Measurements on unstrained Nb3Ir (Pm-3n) find a volume of 16.89 Å³/atom (diffraction).
Task: estimate the PBEsol result for A15 Nb₃Ir (+1% uniaxial deformation along [111]).
Answer: cell volume per atom 16.7 Å3/atom

Q: What does HSE06+D3(BJ) give for C₄H₆I₂N₂Zn [Cmcm, No. 63] (external pressure of 0.5 GPa)?
A: The calculated band gap is 4.98 eV.

Q: What does r2SCAN give for CaAu₄Sb₂ [R3̄m, No. 166]?
A: The E_f is -0.33 eV per atom.

Q: What does r2SCAN give for Sr₂AgCuS₂F₂ [P4̄m2, No. 115]?
A: The 50th-percentile optical transition energy is 6.526 eV.

Task: estimate the r²SCAN+D4 result for MgCdTe₂ [P4/mmm, No. 123].
Answer: cell volume per atom 27.0 Å3/atom

Task: estimate the rev-vdW-DF2 result for V2Pt3S6Se4 [P3m1].
Answer: density of electronic states g(E) within roughly 0.4 eV on either side of the Fermi level 0.430 states/eV per atom, spin polarization near E_F 58.64 % and maximum spin magnetic moment on a single atom 1.284 μB

Q: What does evGW0@r²SCAN give for Ca5MgTe5S [Cm] (-1.5% biaxial strain in the (100) plane)?
A: The calculated smallest direct gap is 3.613 eV.

Q: What does TM give for Ta₇Co₆ [R3̄m, No. 166] (external pressure of 1.5 GPa)?
A: The density of electronic states g(E) within roughly 0.4 eV on either side of the Fermi level is 1.014 states/eV per atom.

Experimentally, unstrained AuSn (P63/mmc) has a volume of 22.35 Å³/atom (diffraction).
Task: estimate the AM05 result for δ-AuSn ((0001) plane strained biaxially by +1%).
Answer: cell volume per atom 23.1 Å3/atom

Q: What does HSE06 give for Co₂CuAl₃ [P4/mmm, No. 123] ((100) plane strained biaxially by -0.75%)?
A: The density of electronic states g(E) within roughly 0.2 eV on either side of the Fermi level is 0.258 states/eV per atom, the strain energy per atom is 1.174 meV atom⁻¹ and the ⟨σ_∥⟩ (tension positive) is -2.127 GPa.

Task: estimate the HSE06+D3 result for CH₄N₂Se [Pmc2₁, No. 26].
Answer: cell volume per atom 12.0 Å3/atom

Q: What does r2SCAN give for Lu2Si2Se7 [C2/m]?
A: The electron effective mass is 0.31 m_0.

Task: estimate the RPA@PBEsol result for VW₃C₂N₂ [P3m1, No. 156] (remark: doubtful: it includes the strain energy of another functional's geometry).
Answer: E_f -0.31 eV per atom

Task: estimate the LDA result for C₁₄H₂₂CuN₄ [P1̄, No. 2] (external pressure of 1 GPa) (remark: doubtful).
Answer: electron effective mass 4.34 m_0

Task: estimate the r2SCAN result for Ca₄Ti₃O₁₀ [I4/mmm, No. 139] (external pressure of 5 GPa).
Answer: calculated smallest direct gap 2.774 eV

Task: estimate the LDA result for Al4GaAs5 [I-4] (remark: doubtful).
Answer: electron effective mass 0.32 m_0

Task: estimate the HSE06 result for Mg₂LaBiO₆ [R3, No. 146].
Answer: electron effective mass 0.55 m_0

Task: estimate the PET-OMat-S (machine-learned potential) result for Nb₆W [C2/m, No. 12] (remark: without LO-TO splitting).
Answer: maximum zone-center phonon frequency (no LO-TO splitting) 210 cm⁻¹

Q: What does MACE-MPA-0 (machine-learned potential) give for V₂CrCo₉ [P4/mmm, No. 123]?
A: The cell volume per atom is 11.0 Å3/atom.

Task: estimate the PET-OMat-S (machine-learned potential) result for BaPtHgGa₂ [I4̄m2, No. 119] (remark: without LO-TO splitting).
Answer: maximum zone-center phonon frequency (no LO-TO splitting) 169 cm⁻¹

Task: estimate the PET-OMAD-S (machine-learned potential) result for Cd₂Sn₂HgTe₅ [P1̄, No. 2] (P1̄ atomic arrangement with 56% mixed pairs).
Answer: incompressibility 50 GPa

Q: What does PET-OMAD-S (machine-learned potential) give for Zr₄Rh₄SbAs₃ [P4̄3m, No. 215] (-2.25% uniaxial deformation along [001])?
A: The cell volume per atom is 18.7 Å3/atom.

Q: What does optB88-vdW give for Sc₂MnNi₃ [Cmmm, No. 65]?
A: The magnetic moment is 0.65 μ_B/atom.

Q: What does PBEsol give for Au2InBi3 [P4/mmm] (remark: doubtful)?
A: The density of electronic states g(E) within roughly 0.2 eV on either side of the Fermi level is 0.456 states/eV per atom.